r2SCAN predicts that Li2FeTe2 [P-4m2] (+1% biaxial strain in the (001) plane) (remark: not the ground state) has a net magnetic moment μ of 0.80 Bohr magnetons per atom.

LDA gives Ru2Ge3 [I4/mmm] a net magnetic moment μ of 0.15 Bohr magnetons per atom.

PBEsol gives orthorhombic VRuNb2O8 [Immm] ((001) biaxial strain, ε = +2%) (remark: doubtful) a net magnetic moment μ of 0.05 Bohr magnetons per atom.

LDA gives monoclinic VSn3S6Se2 [P2/m] ((001) biaxial strain, ε = -1.6%) a net magnetic moment μ of 0.06 Bohr magnetons per atom.

PBE+U gives orthorhombic GdPd2Ge [Pnma] a net magnetic moment μ of 1.80 Bohr magnetons per atom.

rSCAN predicts that tetrataenite (FeNi) ((001) in-plane biaxial strain of +2%, no out-of-plane cell relaxation) has a net magnetic moment μ of 1.77 Bohr magnetons per atom. Experimentally, unstrained Fe0.5Ni0.5 (alloy, Fm-3m) has a saturation moment per atom of 1.69 μB (experimental value quoted from Swartzendruber et al.).

revPBE gives CsCl-type CuZr a net magnetic moment μ of 0.00 Bohr magnetons per atom.

revPBE gives orthorhombic MnFe2Pd4Pt5 [Pmm2] (+2% [010] uniaxial strain) a net magnetic moment μ of 1.09 Bohr magnetons per atom.

optB86b-vdW+U gives tetragonal VTaO4 [P-4m2] a net magnetic moment μ of 0.33 Bohr magnetons per atom.

PBEsol predicts that tetragonal Ca2CuFeO4 [P4/mmm] ((001) biaxial strain, ε = +1.2%) has a net magnetic moment μ of 0.40 Bohr magnetons per atom.

PBE gives CaCoO2 [P4/mmm] (+1.6% uniaxial strain along [100], other dimensions held) a net magnetic moment μ of 0.52 Bohr magnetons per atom.

LDA gives monoclinic MnFe3B4 [Pm] ((001) biaxial strain, ε = -2%) a net magnetic moment μ of 0.67 Bohr magnetons per atom.

PBEsol predicts that monoclinic HfV3O8 [Cm] has a net magnetic moment μ of 0.25 Bohr magnetons per atom.

revTPSS predicts that tetragonal Pb2CoZnO4 [P4/mmm] has a net magnetic moment μ of 0.22 Bohr magnetons per atom.

LDA predicts that cubic NiO ((001) biaxial strain, ε = -1.5%) (remark: not the ground state) has a net magnetic moment μ of 0.00 Bohr magnetons per atom.

PBE predicts that an ultrathin sheet of VNbTe4 has a net magnetic moment μ of 0.24 Bohr magnetons per atom.

PBEsol predicts that LaCrGe3 [P63/mmc] (+1.5% uniaxial strain along [11-20]) has a net magnetic moment μ of 0.27 Bohr magnetons per atom. Measurements on unstrained LaCrGe3 (hexagonal, P63/mmc) find a saturation moment per atom of 0.25 μB.

PBE+U gives BaMnPBi [I4/mmm] a net magnetic moment μ of 0.00 Bohr magnetons per atom.

LDA+U predicts that triclinic SrFe2P4O14 [P-1] (ferromagnetically ordered) has a net magnetic moment μ of 0.48 Bohr magnetons per atom.

PBEsol predicts that rhombohedral RhCo4 [R-3m] has a net magnetic moment μ of 1.43 Bohr magnetons per atom.

PBEsol gives IrCo3 [Pmm2] (remark: doubtful) a net magnetic moment μ of 1.28 Bohr magnetons per atom.

PBEsol predicts that orthorhombic CoCu [Cmmm] has a net magnetic moment μ of 0.79 Bohr magnetons per atom.

PBE predicts that tetragonal Mn3Ru3In2C2 [P4mm] (strained +3.6% in shear between [001] and [110]) has a net magnetic moment μ of 0.76 Bohr magnetons per atom.

r2SCAN+D3(BJ) predicts that VHfZrNbO8 [I-4] (at 6 GPa) has a net magnetic moment μ of 0.17 Bohr magnetons per atom.